Simulation summary

compound & space group & system & theory & remark & result & expt. \\
\hline
copper diselenite & C2/c, monoclinic & +1.5% biaxial strain in the (010) plane, other dimensions held & rev-vdW-DF2 & not the ground state & largest spin moment on one atom 0.569 μB; energy relative to the unstrained cell 0.568 meV/atom; mean in-plane stress, positive in tension 0.801 GPa & unstrained CuSe2O5 (monoclinic, C2/c): ordered moment = 0.52 μB (single crystal, for Cu, 6 K, single-crystal neutron diffraction) \\
K3Re2OBr10 & I4/mmm & -3% uniaxial strain along [001] & PBEsol & - & largest spin moment on one atom 1.103 μB; energy relative to the unstrained cell 1.062 meV/atom; uniaxial stress, positive in tension -0.392 GPa & - \\